Simulation summary

crystal & symmetry & system & theory & remark & result & measured \\
\hline
TaWV2Ge2 & P4mm & - & PBEsol & - & average volume per atom 14.6 Å3/atom & - \\
tetragonal Ba₂TeO & P4/mmm, No. 123 & - & GW (G0W0@r²SCAN) & - & computed Eg 1.66 eV & Ba2TeO (P4/nmm): optical gap 3.0 eV (approximate value) \\
Mg2Ta2O7 & C2/m & - & MACE-MPA-0 (machine-learned potential) & - & Voigt–Reuss–Hill shear modulus 37.17 GPa; VRH Young's modulus 99.63 GPa; Poisson's ratio νH in the Hill approximation 0.340; aggregate compressional wave velocity VP 5.229 km/s; transverse sound velocity vt of the polycrystalline aggregate 2.574 km/s; elastic-constant Debye temperature TD 356.5 K & - \\
rhombohedral SiP & R3̄m, No. 166 & at 3 gigapascals & SevenNet-l3i5+D3(BJ) (machine-learned potential) & without LO-TO splitting & top zone-centre optical mode 520 cm⁻¹ & SiP (Cmc21) at ambient pressure: highest zone-centre phonon 554 cm⁻¹ (polarised Raman) \\
monoclinic Cu₂Al₅ & C2/m, No. 12 & - & PBEsol & - & average volume per atom 14.6 Å3/atom & - \\
cubic In₄As₃Bi & P4̄3m, No. 215 & - & GFN1-xTB (tight binding) & - & average volume per atom 31.4 Å3/atom & - \\
cubic Sc₃InN₄ & Pm3̄m, No. 221 & at 2.5 gigapascals & HSE12s & - & computed Eg 1.52 eV & - \\
Mg2Bi3As & C2 & - & r2SCAN & - & average volume per atom 31.0 Å3/atom & - \\
monoclinic CsRb₃Br₈ & Cm, No. 8 & - & r²SCAN+SOC & - & ΔHf -1.48 eV atom⁻¹ & - \\
Cs2ScBiTe4 & P2/m & - & PBEsol & - & average volume per atom 37.2 Å3/atom & - \\
rhombohedral Sc₂Co₃Ga & R3̄m, No. 166 & uniaxial strain ε = -1% along [11̄00] & PET-OMat-S (machine-learned potential) & without LO-TO splitting & top zone-centre optical mode 333 cm⁻¹ & - \\
cubic ZnRh₂In & Fm3̄m, No. 225 & - & CHGNet 0.3.0 (machine-learned potential) & - & average volume per atom 15.5 Å3/atom & - \\